Calculated properties

HSE06 gives a neutral Pr vacancy in Ba2PrSbO6 in R-3 (40-atom cell) a calculated occupied-unoccupied gap of 2.728 eV, a total magnetic moment per cell of 3 μB and a max. atomic spin moment ms of 1.068 μB. r²SCAN+rVV10 predicts that CoCuAl in P21/m (remark: doubtful: it includes the strain energy of another functional's geometry) has a formation energy per atom of -0.2 eV atom⁻¹. r2SCAN gives a slab cut parallel to the (001) plane of AlSn4 (roughly 13 Å in thickness, outermost Sn sites occupied by Pb) an electronic density of states near the Fermi level (within about 0.2 eV) of 0.422 states/eV per atom. r²SCAN+rVV10 gives Co substituting for Ru in TaRuCu2 in I4/mmm (1 in 9) an electronic density of states near the Fermi level (within about 0.4 eV) of 0.363 states/eV per atom. PBEsol predicts that an As_Sn center in Fe3SnC in Pm-3m (sublattice concentration 1/8) has an electronic density of states near the Fermi level (within about 0.4 eV) of 1.047 states/eV per atom. DD-PBE0 gives a neutral V_H center in Y2SSeH2 in P-3m1 (54-atom simulation cell) a calculated largest energy gap near the Fermi level of 1.610 eV, a calculated occupied-unoccupied gap of 1.024 eV, a total magnetic moment per cell of 1 μB and a max. atomic spin moment ms of 0.070 μB. DD-r²SCANH gives a S_Cl center (site 1 of 2) in Li6NCl3 in P-3m1 (sublattice concentration 1/12) (remark: doubtful) a calculated largest energy gap near the Fermi level of 4.087 eV, a total magnetic moment per cell of 0.000 μB and a max. atomic spin moment ms of 0.000 μB. LDA+U predicts that ilmenite-type zinc metastannate has a calculated largest energy gap near the Fermi level of 1.564 eV and a calculated occupied-unoccupied gap of 1.564 eV. When it is measured, the band gap is 3.7 eV (powder, optical absorption). PBEsol gives a (101)-oriented TbCuSb2 surface in P4/nmm (7.8 Å thick film) an avg. NN distance rNN of 2.735 Å, an extent of the slab's atomic coordinates along the surface normal of 6.997 Å and a minimum nearest-neighbour distance of 2.512 Å. r2SCAN gives a Na_Ca center (4-fold site) in calcium hafnate in Cmcm (sublattice concentration 1/8) an energy of substitution of 5.1 eV. vdW-DF3-opt2 predicts that the (001) surface of V3Mo in Cmcm (8.6 Å film) (remark: doubtful: it includes the strain energy of another functional's geometry) has a surface energy of 2.8 J m⁻². r2SCAN gives Nb substituting for Ag in hcp Ag in P63/mmc (6.25% Nb) a lattice parameter a of 2.891 Å, a unit cell dimension c of 4.796 Å and a mean dopant-site bond length (CN = 12) of 2.897 Å. optB88-vdW predicts that CsKS in Pnma has a formation energy per atom of -1.4 eV atom⁻¹. HSE06 predicts that a neutral Pt_Ir center (next to 10 Ir and 2 Pt) in Ir7Pt in Fm-3m (32-site supercell, μ_Pt at the Pt-rich limit) (remark: doubtful: it includes the strain energy of another functional's geometry) has a formation enthalpy of 0.1 eV. r2SCAN gives a neutral O interstitial in Ru3IrCu2Al6 in P4/mmm (48-atom cell, from the pure elements) a formation enthalpy of -2.2 eV. HISS predicts that Co substituting for Fe in Zr4FeNi in I422 (1 in 4) has an electronic density of states near the Fermi level (within about 0.4 eV) of 0.608 states/eV per atom.